r²SCAN gives the (11-20) surface of Ga2CO (P3m1) (10.0 Å film) (remark: doubtful) a work function Φ of 5.1 eV.
DFT-LDA predicts that ordered InTe0.25Se0.5S0.25 (P3m1) has a theoretical highest occupied to lowest unoccupied eigenvalue gap of 0.049 eV.
SevenNet-0 (machine-learned potential) gives ordered InP0.5As0.5 (P-4m2) a second-order elastic constant C44 of 24.60 GPa, a ν_VRH of 0.308, a polycrystalline longitudinal sound velocity of 3.983 km s⁻¹, a S-wave velocity of the polycrystalline material of 2.098 km s⁻¹ and a Debye temperature ΘD from the average sound velocity of 230.7 K.
Experiment gives KNbO3 (P4mm) a volume of 12.98 Å³/atom (diffraction). DFT-LDA gives rhombohedral perovskite KNbO3 an average volume per atom of 12 Å³ per atom.
WC predicts that the MgCdZnTe3(11-20) surface (P3m1) (slab thickness = 9.1 Å) (remark: doubtful: it includes the strain energy of another functional's geometry) has a γ_surf of 0.3 J/m2.
Experimentally, NaLuS2 (R-3m) has a volume of 21.49 Å³/atom (293 K, diffraction). r²SCAN gives NaLuS2 (R-3m) an average volume per atom of 22 Å³ per atom.
DFT-LDA predicts that SiC3 (P-4m2) has a VRH shear modulus G of 272.4 GPa, an E_VRH of 625.1 GPa, a ν_VRH of 0.147, a polycrystalline longitudinal sound velocity of 13.98 km s⁻¹, a S-wave velocity of the polycrystalline material of 8.991 km s⁻¹ and a Debye temperature ΘD from the average sound velocity of 1476 K.
PBE+D3(BJ) gives a sheet of HfSTe (P63mc) (3 layers) a work function Φ of 5.3 eV.
r²SCAN predicts that YScAlInN4 (Pmm2) has a me* of 0.69 m_e.
GGA-PBEsol gives TiTa3Nb2N6 (Pm) a lattice parameter along the a axis of 2.949 Å, a length of lattice vector b of 5.463 Å and a c of 7.791 Å.
rev-vdW-DF2 gives a (100) film of SnP (about 12 Å thick, with In for the outermost Sn) (remark: doubtful) a mean density of states in a window of roughly ±0.2 eV centred on EF of 0.440 states/eV per atom.
revPBE predicts that a thin film exposing the (10-11) face of Ni3S2 (thickness: approx. 12 Å) has a work function Φ of 4.5 eV.
PBE+D3 predicts that the ordered Hg0.5Cd0.5Se0.5Te0.5(11-20) surface (R3m) (slab thickness = 9.1 Å) (remark: doubtful: it includes the strain energy of another functional's geometry) has a γ_surf of 0.4 J/m2.
AM05 predicts that the (100) surface of LuNi2B2C (I4/mmm) (5.1 Å film) has a mean density of states in a window of roughly ±0.2 eV centred on EF of 0.511 states/eV per atom.
GGA-PBEsol predicts that the neutral V_In defect (next to 1 As and 3 Sb) in In2AlAsSb2 (P3m1) (biaxially strained by +2% in the (0001) plane (ordered-cell indices), supercell of 24 atoms, chemical potentials of the pure elements) (remark: doubtful) has an E_f of 2.3 eV.
Experiment gives InAs0.5Sb0.5 (alloy, zinc blende, F-43m) a band gap of 0.11 eV (film, 5 K, magneto-infrared transmission). PBE+D4 predicts that ordered InAs0.5Sb0.5 (Pmn21) has a theoretical electronic band gap of 0.0 eV.